Simulation summary

At the r²SCAN level, VCuAl2 (space group #123) (constrained to the VPtAl2 lattice) shows an avg. NN distance r_NN of 2.675 Å and a mean Cu-site bond distance (CN = 12) of 2.722 Å.

Measurements on Co4N (Pm-3m) find an ordered moment of 1.75 μB (film, for Co, 17 K, polarised neutron reflectivity at 0.5 T). According to r2SCAN+SOC, antiperovskite Co4N has a DOS within ~0.2 eV of E_F of 0.992 states/eV per atom, a max. atomic spin moment m_s of 2.081 Bohr magnetons and a largest orbital moment magnitude on any atom of 0.078 Bohr magnetons.

According to DFT-LDA, ordered Ru5Si0.5Ge0.5 (space group #12) (remark: doubtful: it includes the strain energy of another functional's geometry) has an energy of mixing ΔE_mix (reference states: Ru5Si and Ru5Ge, both in space group Cmmm) of 1.352 meV per atom.

At the SCAN level, PtTe3 (space group #123) shows a DOS within ~0.2 eV of E_F of 0.463 states/eV per atom.

According to GGA-PBEsol, TaNi2As2 (space group #164) (remark: without LO-TO splitting) has a highest-frequency Γ mode without LO–TO splitting of 316 1/cm.

At the r²SCAN level, Sc2RuCu2 (space group #139) shows a crystallographic density D_x of 6.805 g/cm³, an avg. NN distance r_NN of 2.675 Å, a cell parameter a of 3.230 Å, a unit-cell edge length c of 14.88 Å and a mean Cu-site bond distance (CN = 14) of 2.875 Å.

At the r²SCAN level, Sn5GeSi3C3 (space group Cm) shows a formation energy of 0.61 eV/atom.

At the CHGNet 0.3.0 (machine-learned potential) level, ZnPd2Cu (space group #225) (under biaxial strain of +1.6% in the (110) plane) shows an energy difference ΔE with respect to the unstrained lattice of 3.015 meV per atom and an avg. in-plane stress (+ = tension) of 2.095 GPa.

According to r2SCAN+SOC, D022 TaNi3 (space group #139) (under biaxial strain of +2.4% in the (100) plane, other dimensions fixed) has a DOS within ~0.2 eV of E_F of 0.390 states/eV per atom, a Fermi-surface average of v_F of 4.261 10⁵ m/s, an energy difference ΔE with respect to the unstrained lattice of 21.21 meV per atom and an avg. in-plane stress (+ = tension) of 11.14 GPa.

At the r²SCAN level, CoMo3 (space group #71) (remark: without LO-TO splitting) shows a highest-frequency Γ mode without LO–TO splitting of 258 1/cm.

As measured, unstrained SiC (51-layer polytype, R3m) has a volume of 10.34 Å³/atom (diffraction). At the r²SCAN level, SiC (space group #156) (-1.5% [11-20] uniaxial strain) shows a cell volume per atom of 10.2 Å³ per atom.

At the N12 level, In4N3P (space group #8) shows a theoretical E_g of 0.00 eV.

According to HSE, AlB3N4 (space group #8) (+0.8% [100] uniaxial strain) has a theoretical E_g of 3.90 eV.

According to r²SCAN, ordered Sr0.5Ca0.5S (space group #166) has a cell volume per atom of 25.3 Å³ per atom.

At the HISS level, AgCuHgGeSe4 (space group #82) (under biaxial strain of -0.5% in the (100) plane) shows a cell volume per atom of 24.5 Å³ per atom.

According to rev-vdW-DF2, PdNi2Zn3 (space group #123) has a DOS within ~0.4 eV of E_F of 0.369 states/eV per atom.

At the optB88-vdW level, SrPtZnAl2 (space group #107) shows a formation energy of -0.72 eV/atom.

As measured, Mg2GeO4 (spinel, Fd-3m) has a refractive index of 1.768 (at 589 nm). At the r2SCAN+D3(BJ) level, Mg2GeO4 (space group #74) shows a lowest zone-centre optic mode frequency (negative when imaginary) of 161.3 1/cm, a mean clamped-ion dielectric constant of 3.155 and a directionally averaged long-wavelength refractive index of 1.776.

According to GGA-PBEsol, CdHgSe2 (space group P-4m2) has a cell volume per atom of 28.6 Å³ per atom.

At the r2SCAN+SOC level, ZrAu2In (space group #47) (constrained to the ZrIr2In lattice) shows a DOS within ~0.2 eV of E_F of 0.531 states/eV per atom and a Fermi-surface average of v_F of 5.529 10⁵ m/s.

According to r²SCAN, TiNbVBi (space group #139) has a DOS within ~0.4 eV of E_F of 0.757 states/eV per atom, a maximum zone-centre vibrational frequency of the computational cell of 254.9 1/cm and an energy of mixing ΔE_mix (reference states: Ti2VBi and Nb2VBi, both in space group P4/mmm) of -3.728 meV per atom.

At the GGA-PBEsol level, RbLi2BiBr3Cl3 (space group #1) (under biaxial strain of -0.5% in the (100) plane) shows an energy difference ΔE with respect to the unstrained lattice of 0.119 meV per atom and an avg. in-plane stress (+ = tension) of -0.123 GPa.

At the HSE level, Fe4HfSi3 (space group #123) (remark: without LO-TO splitting) shows a highest-frequency Γ mode without LO–TO splitting of 471 1/cm.

According to HSE03, Ni2Ga2Sn (space group P-3m1) (-4.5% biaxial strain in the (0001) plane, other dimensions held) (remark: without LO-TO splitting) has a highest-frequency Γ mode without LO–TO splitting of 279 1/cm.